Simulation summary

Formula	Functional	Remark	Result	experiment
phenacite-type germanium nitride	PBEsol	-	energy of formation -0.17 eV/atom	Ge3N4 (phase not stated): formation enthalpy -61.9 kJ/mol (298 K)
orthorhombic thulium orthoferrite	HSEsol	-	volume 10.6 Å³/atom	volume 11.10 Å³/atom (diffraction)
filled skutterudite PrRu₄P₁₂	vdW-DF2	-	elastic constant C33 234 GPa; elastic constant C44 88.7 GPa; elastic constant C66 88.7 GPa	-
monoclinic samarium oxide	RPBE	4f levels left out	theoretical least direct gap 3.94 eV	Sm2O3 (B-form, C2/m): optical gap 5.04 eV (film, 298 K, UV absorption edge)